{"formula": "K2PdCl4", "sg": "P4/mmm", "xc": "PBEsol", "remark": "doubtful", "lattice thermal conductivity (κxx + κyy + κzz)/3 at 300 K [W/m·K]": 0.667, "lattice thermal conductivity perpendicular to the c axis at 300 K [W/m·K]": 0.689, "κl,avg (300 K, no isotope scattering) [W/m·K]": 0.672}
{"formula": "AuAlTe2", "sg": "I-42d", "xc": "vdW-DF2", "ΔHf [eV per atom]": -0.38}
{"formula": "NaBiSe2", "sg": "R-3m", "xc": "PBEsol", "average volume per atom [A^3/atom]": 26.4}
{"formula": "ordered Hf2.5Ti0.5MoGa2", "sg": "Cm", "xc": "PBEsol", "ΔHf [eV per atom]": -0.42}
{"formula": "ScBr2Cl", "sg": "P1", "xc": "r2SCAN+D3(BJ)", "average volume per atom [A^3/atom]": 28.9}
{"formula": "HfCo2Cu", "sg": "P4/mmm", "xc": "TPSS", "ΔHf [eV per atom]": -0.21}
{"formula": "PdAu", "sg": "R-3m", "xc": "HISS", "N(E) within ~0.2 eV of EF [states/eV per atom]": 0.358, "Fermi velocity averaged over the Fermi surface [10⁵ m/s]": 7.656}
{"formula": "NaInS2", "sg": "P-3m1", "xc": "PBEsol", "average volume per atom [A^3/atom]": 20.9, "observed": "NaInS2 (R-3m): volume = 20.76 Å³/atom (diffraction)"}
{"formula": "TiTaN2", "sg": "Pmmn", "case": "lattice fixed to that of TiMoN2", "xc": "OFR2", "N(E) within ~0.2 eV of EF [states/eV per atom]": 0.364}
{"formula": "TiY3N4", "sg": "Pm", "xc": "PET-OMAD-S (machine-learned potential)", "remark": "without LO-TO splitting", "highest optical phonon frequency at Γ [cm⁻¹]": 588}
{"formula": "Ta2ZrC3", "sg": "Immm", "xc": "MACE-MPA-0 (machine-learned potential)", "ΔHf [eV per atom]": -0.76}
{"formula": "NaCuGa2O4", "sg": "P-6m2", "xc": "PBEsol", "remark": "without LO-TO splitting", "highest optical phonon frequency at Γ [cm⁻¹]": 719}
{"formula": "MoO3", "sg": "R-3c", "xc": "HSE06", "calculated band-gap energy [eV]": 1.36, "observed": "MoO3 (orthorhombic alpha-MoO3, Pnma): band gap = 3.2 eV"}
{"formula": "MgCd5Se6", "sg": "R3", "xc": "PBEsol", "remark": "doubtful", "static k value": 10.1}
{"formula": "SiO2", "sg": "I-42d", "xc": "HSE06+BSE", "ground-state direct-exciton binding energy [eV]": 1.323, "refractive index at 589 nm including excitonic effects": 1.539, "observed": "SiO2 (quartz, P3121): refractive index = 1.553 (at 589.3 nm, 293 K); SiO2 (α-quartz, P3121): exciton binding energy = 0.6 eV (single crystal, approximate, absorption edge minus first exciton peak)"}
{"formula": "Sr2CdIn3", "sg": "Cm", "xc": "r2SCAN+SOC", "ΔHf [eV per atom]": -0.58}
{"formula": "Zr2Co3Al", "sg": "R-3m", "xc": "vdW-DF-cx", "N(E) within ~0.4 eV of EF [states/eV per atom]": 1.025}
{"formula": "ω-Nb", "case": "-1.5% uniaxial strain parallel to [1-100]", "xc": "GFN1-xTB (tight binding)", "average volume per atom [A^3/atom]": 19.8, "observed": "unstrained Nb (Im-3m): volume = 18.56 Å³/atom (diffraction)"}
{"formula": "ordered Zn0.5Cd0.5S0.25Se0.5Te0.25", "sg": "Amm2", "xc": "r2SCAN", "ΔHf [eV per atom]": -0.72}
{"formula": "In2SeBr6", "sg": "I4/m", "xc": "PBEsol", "VRH shear modulus G [GPa]": 4.93, "E_VRH [GPa]": 13.64, "C11 [GPa]": 33.69, "C12 [GPa]": 9.01, "C13 [GPa]": 15.38, "C33 [GPa]": 28.04}
{"formula": "LuAlO3", "sg": "R-3c", "xc": "HSE06", "calculated band-gap energy [eV]": 6.95}
{"formula": "CaAuAs", "sg": "P-6m2", "xc": "r2SCAN", "remark": "doubtful: it includes the strain energy of another functional's geometry", "total energy with respect to the P63mc structure [meV per atom]": 40.09}
{"formula": "HgIn2Te2Se2", "sg": "P2", "xc": "mBEEF", "average volume per atom [A^3/atom]": 33.6}
{"formula": "KLi6BiO6", "sg": "R-3m", "xc": "r2SCAN", "lattice thermal conductivity (κxx + κyy + κzz)/3 at 300 K [W/m·K]": 7.189, "lattice thermal conductivity perpendicular to the c axis at 300 K [W/m·K]": 7.326, "c-axis κ_lat at 300 K [W/m·K]": 6.916, "κl,avg (300 K, no isotope scattering) [W/m·K]": 7.282}
{"formula": "ordered Rb0.5Na0.5ZnAs", "sg": "P-3m1", "xc": "r2SCANh", "calculated band-gap energy [eV]": 1.34}
{"formula": "wurtzite MgSe", "sg": "P63mc", "xc": "G0W0+BSE", "refractive index at 589 nm including excitonic effects": 2.240, "observed": "MgSe (phase not stated): refractive index = 2.44 (at 589 nm)"}
{"formula": "La2PbSnO6", "sg": "R-3", "xc": "PBEsol", "me* [m_0]": 0.97}
{"formula": "Ra3Sr3S2O4", "sg": "P-1", "xc": "r2SCAN", "me* [m_0]": 0.56}
{"formula": "rhombohedral LaGaO3", "sg": "R-3c", "case": "+3.6% uniaxial strain parallel to [1-100]", "xc": "PBEsol", "strain energy per atom [meV per atom]": 10.11, "σ (uniaxial, tension positive) [GPa]": 7.584}
{"formula": "ordered InSb0.25P0.75", "sg": "Cm", "xc": "PBEsol", "lowest Γ-point phonon frequency excluding acoustic modes (imaginary reported as negative) [cm⁻¹]": 33.16}
{"formula": "V5TaIr2", "sg": "P-4m2", "xc": "LAK", "N(E) within ~0.2 eV of EF [states/eV per atom]": 0.462}
{"formula": "Ta3Mo", "sg": "P2/m", "xc": "r2SCAN", "electron-phonon resistivity at 300 K [μΩ-cm]": 16.5}